Benchmark for Pd3As (I-4)

Lattice constant a
- lab: 9.974 Å (X-ray diffraction)
- lab: 9.951 Å (Ni3P type)
- lab: 9.986 Å (DO_e)
- calculated, r2SCAN: 10.07 Å
- calculated, LDA: 9.895 Å

Lattice constant c
- lab: 4.83 Å (DO_e)
- lab: 4.822 Å (X-ray diffraction)
- lab: 4.817 Å (Ni3P type)
- calculated, r2SCAN: 4.843 Å
- calculated, LDA: 4.782 Å

Density
- lab: 10.88 g/cm³ (Fe3P type)
- calculated, r2SCAN: 10.69 g/cm³
- calculated, LDA: 11.18 g/cm³
- calculated, PBE: 10.44 g/cm³
- calculated, HSE06: 10.8 g/cm³
- calculated, B3LYP: 10.13 g/cm³